DFT results

## Fe2Ni in Fm-3m
PET-OMat-S (machine-learned potential) results
remark: without LO-TO splitting
highest zone-center phonon frequency: 259 cm⁻¹

## CsCl-type ruthenium monosilicide in Pm-3m
PW91 results
volume: 13 Å³ per atom

## SrSiCS, 2D slab
HSE06 hybrid DFT results
theoretical band gap: 0.0 eV

## PbSn2In3Li2 in Pmmm, under biaxial strain of -0.75% in the (001) plane
PW91 results
volume: 26 Å³ per atom

## C49 titanium digermanide
PET-OMat-S (machine-learned potential) results
formation energy: -0.4 eV per atom

## ZnGeN2 in R-3m, +1% biaxial strain in the (10-10) plane
DFT (PBEsol) results
volume: 10 Å³ per atom
experiment: unstrained ZnGeN2 (Pna21): volume = 11.40 Å³/atom (diffraction)

## rutile-type iron(II) fluoride, +3.38% [110]/[001] shear strain
DFT (PBE) results
mean distance to the nearest neighbour: 1.995 Å
shortest distance from F to its first shell of neighbours: 1.995 Å
longest distance from F to its first shell of neighbours: 2.173 Å

## ordered Al0.625Ga0.375N in P-4, under biaxial strain of -1.2% in the (100) plane
PBE+D4 results
theoretical smallest direct gap: 3.302 eV

## Ni5CuSb2 in Amm2
MACE-MPA-0 (machine-learned potential) results
formation energy: -0.1 eV per atom

## Cd2HgSeTe2 in P3m1, +1.5% biaxial strain in the (0001) plane
DFT (PBEsol) results
volume: 33 Å³ per atom

## CoAuSn8 in C222, -2% uniaxial strain along [100]
DFT (PBEsol) results
volume: 23 Å³ per atom

## ordered Hf0.5Zr0.5O2 in Pc, under biaxial strain of +0.75% in the (010) plane
DFT (PBE) results
theoretical smallest direct gap: 4.153 eV